[RPBE] NiScSi in Pnma, No. 62, (101) surface plane: dissociative adsorption barrier of gas-phase N2 (RPBE) = 1.04 eV, activation barrier Ea for N2(ads) dissociation calculated with the RPBE functional = 1.37 eV, RPBE transition-state energy for N2 dissociation = 1.04 eV, ΔE_ads of undissociated N2 at the RPBE level = -0.33 eV, E_ads(dissociated N2, adjacent fragments, RPBE) = -0.71 eV
[r2SCAN+rVV10] Cs3Sb2I9 in P-3m1: formation energy from the elements = -1.03 eV atom⁻¹
[HSE06] Sc2GeBr2 in R-3m, No. 166: theoretical lowest direct bandgap = 1.06 eV
[r2SCAN] NbInS2 in P-6m2, No. 187, (0001) surface plane: work function Φ = 3.79 eV
[r2SCAN] BaN6 in P21/m, No. 11: formation energy from the elements = -0.23 eV atom⁻¹; vs experiment: formation enthalpy -0.033 eV/atom (298.15 K)
[r2SCAN] WS2: monolayer WS2 with 1 O and 2 H added, and 2 W removed, structure 94adc2: E − E_initial = -2.07 eV
[VASP (PBE, half hole)] Cl–Si(μ-O)Si–OH surface dimer (strain ε = −1%): ΔBE(O 1s) = -0.65 eV, ΔBE(Si 2p, left atom) = 1.77 eV
[B3LYP-D3(BJ) saddle energies with OrbMol vibrations in transition-state theory] GeH2Me(NMe2), 100 °C: log₁₀(selectivity for oxide) = 10.9
[evGW0] K2LiAlCl6 in P-3m1: theoretical band-gap energy = 8.26 eV
[HSE06 with charge correction, and PBE+U band edges corrected to HSE06] Cd center in Al18Ga12In6N36: luminescence photon energy = 2.36 eV
[r2SCAN] BaRh3AlP2 in P4/nmm: ρ = 7.03 g/cm^3, energy relative to competing phases = 39 meV atom⁻¹, atomization energy per atom = 5.18 eV atom⁻¹, electronic density of states at the Fermi level N(EF) = 0.52 per eV per atom
[our DFT code (r2SCAN)] SnSe, doped with 10^19.03 cm⁻³ Na, grown at 300 °C with anion share 1 and 10^−2 bar of hydrogen, annealed at 250 °C: log10 of the p-type carrier density in 1/cm³ = 19.43, log10 of the solubility limit in cm⁻³ = 19.93, supersaturation expressed as a chemical potential difference = -0.184 eV
[HSE06+D3] GaS in R-3m, No. 166: theoretical band-gap energy = 2.24 eV; vs experiment: GaS (3-layer polytype, R-3m): band gap 2.55 eV (film, room-temperature photoluminescence)
[r2SCAN] BaCaMgGe2 in Amm2: V/N = 27.4 Å3/atom
[r2SCAN] TlAuY in F-43m, No. 216: magnetic moment per atom = 0.00 Bohr magnetons per atom
[ΔSCF r2SCAN with Berry-phase dipoles] charge-neutral OV defect with three carbon atoms in side positions in 3C-SiC strained by (−1.2, −1.2, −1.2)%: Δμz = -0.678 D
[G0W0 from r2SCAN] zinc-blende ZnS in F-43m, start: r²SCAN: lowest direct QP gap from one-shot GW starting from r2SCAN = 3.73 eV, offset of the smallest direct gap above the band gap in G0W0 starting from r2SCAN = 0.00 eV; vs experiment: band gap 3.54 eV (zincblende, 300 K, direct)
[r2SCAN+U] Mn3NiO8 in P4332, No. 212, neutral vacancy on the oxygen sublattice (V_O): change in net magnetic moment per vacancy = 0.00 Bohr magnetons
[PBE] BeRh in Pm-3m, No. 221: V/N = 10.8 Å3/atom
[r2SCAN+rVV10] CaSn2F6 in P3: V/N = 17.0 Å3/atom; vs experiment: CaSn2F6 (P-1): volume 16.73 Å³/atom (diffraction)
[r2SCAN] AlLi3SiO5 in Pna21, No. 33: ρ = 2.62 g/cm^3, energy relative to competing phases = -8 meV atom⁻¹, atomization energy per atom = 5.55 eV atom⁻¹
[r2SCAN+rVV10] FeOCl in P-3m1: theoretical band-gap energy = 1.19 eV; vs experiment: FeOCl (Pmmn): band gap 1.9 eV
[r2SCAN+rVV10 with independent particles and HSE06's gap, at 589 nm] Zn2Be4Ca3As6 in P-3m1, No. 164, gap: HSE06, wavelength: 589, thickness: 500: index of refraction at λ = 589 nm (if hν is below the direct bandgap) = 3.43, refractive-index anisotropy Δn at 589 nm (when below the direct energy gap) = 0.164
[VASP (PBE-D3)] SiO2 (ATO, 340 K, 8 bar), Xe alone: barrier to molecular transport through the crystal = 0.650 RT, log10 of the Henry adsorption constant in mmol/(g bar) = 1.43
[r2SCAN+rVV10] In2Ge2O7 in Fd-3m: ρ = 7.05 g/cm^3, energy relative to competing phases = -15 meV atom⁻¹, atomization energy per atom = 4.95 eV atom⁻¹
[r2SCAN] Cs2NaYCl6 in Fm-3m: ρ = 3.17 g/cm^3, energy relative to competing phases = -27 meV atom⁻¹, atomization energy per atom = 3.90 eV atom⁻¹
[r2SCAN] Sn2Ni6Si in P-62m, No. 189: formation energy from the elements = -0.23 eV atom⁻¹
[r2SCAN] MgTeF6 in R-3, No. 148: V/N = 14.3 Å3/atom
[r2SCAN] Ni6Mo2Li in Immm, No. 71, (010) surface plane, no spin: surface energy γ = 1.23 J/m^2
[r2SCAN] Re2V2Al2O15 in R-3m, No. 166: formation energy from the elements = -2.35 eV atom⁻¹
[r2SCAN+rVV10] YbCs2I2Cl2 in I4/mmm, No. 139: ρ = 4.58 g/cm^3, energy relative to competing phases = -21 meV atom⁻¹, atomization energy per atom = 3.54 eV atom⁻¹
[PBE] Th3Sb in Pm-3m, No. 221: ρ = 11.42 g/cm^3, atomization energy per atom = 5.77 eV atom⁻¹, electronic density of states at the Fermi level N(EF) = 1.74 per eV per atom